CaPdIn<sub>2</sub> (Cmcm, #63) by DFT (PBE) => volume 23.4 Å3/atom
CrVOF₃ (P1, No. 1) by r2SCAN+U => volume 11.9 Å3/atom
Zn<sub>2</sub>BeO<sub>3</sub> (Cc, #9) by DFT (PBE) => volume 10.2 Å3/atom
PbB2O3F2 (P-3) by r2SCAN+rVV10 => volume 11.1 Å3/atom
Ag2BaTiSe4 (I222) by DFT (PBE) => volume 27.8 Å3/atom
Sr<sub>2</sub>SnTe<sub>3</sub> (I4/mmm, #139) by r2SCAN+rVV10 => volume 35.5 Å3/atom
MgIn<sub>2</sub>S<sub>4</sub> (P3m1, #156) by r2SCAN meta-GGA => volume 24.4 Å3/atom [expt.: MgIn2S4 (Fd-3m): volume 21.80 Å³/atom (diffraction)]
Fe<sub>5</sub>RhN<sub>4</sub> (P-4m2, #115) by r2SCAN meta-GGA => volume 11.3 Å3/atom
MgIn<sub>2</sub>Zr<sub>2</sub>S<sub>8</sub> (Imm2, #44) by r2SCAN meta-GGA => volume 23.5 Å3/atom
LiLaTi<sub>2</sub>O<sub>6</sub> (R3, #146) by r2SCAN meta-GGA => volume 11.4 Å3/atom
LaZnNTe (Pna21) by r2SCAN meta-GGA => volume 24.1 Å3/atom
Li2CrCl4 (Cmce) by r2SCAN+U => volume 19.5 Å3/atom [expt.: Li2CrCl4 (C2/c): volume 20.39 Å³/atom (diffraction)]
GaI<sub>3</sub> (R-3, #148) by r2SCAN+D4 => volume 36.2 Å3/atom [expt.: GaI3 (P21/c): volume 41.08 Å³/atom (diffraction)]
CsNaAs<sub>2</sub>O<sub>6</sub> (P1, #1) by r2SCAN meta-GGA => volume 18.8 Å3/atom
VO<sub>2</sub> (Fd-3m, #227) by r2SCAN+U => volume 22.7 Å3/atom [expt.: VO2 (P21/c): volume 9.79 Å³/atom (diffraction)]
Ba4BeHgAs4 (C2/m) by r2SCAN+rVV10 => volume 34.5 Å3/atom
C14 LuMg2 (P63/mmc) by r2SCAN meta-GGA => volume 24.7 Å3/atom
Ca<sub>2</sub>ScCAs (Pnma, #62) by r2SCAN+rVV10 => volume 21.1 Å3/atom
EuPd<sub>2</sub>Cd<sub>2</sub> (I4/mmm, #139) by r2SCAN meta-GGA => volume 22.0 Å3/atom
Na4AgBr5 (R-3m) by optB86b-vdW => volume 25.8 Å3/atom
HfTe2Se3 (Cmcm) by r2SCAN meta-GGA => volume 31.0 Å3/atom
LaAsOSe2 (P21/m) by r2SCAN meta-GGA => volume 23.6 Å3/atom
MgIn<sub>5</sub> (P-3m1, #164) by r2SCAN meta-GGA => volume 25.0 Å3/atom
CaFeO<sub>3</sub> (P2<sub>1</sub>/c, #14) by HSE06 hybrid DFT => volume 10.6 Å3/atom